We ran PET-MAD-S 1.6 (machine-learned potential) on GaAl3Sb4 (Amm2) and found that its volume per atom is 29.4 A^3/atom. When ordered Ga₀.₅Al₀.₅P (R3m) is calculated with revPBE+D3 (remark: doubtful: it includes the strain energy of another functional's geometry), the ΔEf is -0.55 eV per atom. We ran PBEsol on InAlP2 (P-4m2) (+1.6% uniaxial strain along [001]) and found that its E_strain is 1.213 meV atom⁻¹ and its uniaxial stress (tension positive) is 1.105 GPa. When ordered Sn₀.₁Si₀.₄Ge₀.₅ (I4̄) is calculated with HSE06@PBE, the theoretical direct band gap is 1.758 eV. We ran r²SCAN on ZrNbFe₂ (Amm2) and found that its density ρ is 8.214 g/cc, its average distance from each atom to its closest neighbor is 2.507 Å, its a-axis length is 4.179 Å, its lattice parameter b is 3.070 Å, its unit-cell parameter c is 9.323 Å and its avg. NN distance at the Fe site (9 neighbors) is 2.631 Å. We ran PBEsol on hexagonal La₂O₃ (P3̄m1) (under 3 GPa pressure) and found that its total (electronic + ionic) dielectric constant is 23.8. Measurements on La2O3 (P-3m1) at ambient pressure find a static permittivity of 30 (approximate value). When CuO (P63/mmc) is calculated with MACE-MPA-0 (machine-learned potential), the volume per atom is 14.1 A^3/atom. In the lab, CuO (C2/c) shows a volume of 9.85 Å³/atom (diffraction). When Fe₂NiB₃ (Cmcm) is calculated with r²SCAN (remark: doubtful: it includes the strain energy of another functional's geometry), the ΔEf is -0.23 eV per atom. We ran PBEsol on Al₆PNAs₄ (Pmm2) and found that its ΔEf is -0.50 eV per atom. We ran PBEsol on Mg₂GeSiO₆ (R3) and found that its theoretical direct band gap is 4.367 eV. We ran PBEsol on a sheet of AlSe and found that its mh* (harmonic average over directions) is 2.541 m_0. When AuGaAl (F4̄3m) (+1.5% biaxial strain parallel to (001)) is calculated with SCAN, the N(E) within ~0.2 eV of EF is 0.279 states/eV per atom and the average Fermi velocity is 11.70 10⁵ m/s. When LuNi₂Si₂ (I4/mmm) is calculated with PBEsol, the ρ0λ along c is 6.830 10⁻¹⁶ Ω m². We ran PBEsol on a nanosheet of MnFeBr₄ and found that its vacuum work function is 5.21 eV. We ran PBEsol on ordered ZnSe₀.₂₅Te₀.₇₅ (P4̄m2) (remark: doubtful) and found that its total (electronic + ionic) dielectric constant is 11.6. When CdZnSc₄O₈ (F4̄3m) is calculated with MACE-MPA-0 (machine-learned potential), the lowest optical phonon frequency at Γ (imaginary shown as negative) is 115.8 cm⁻¹.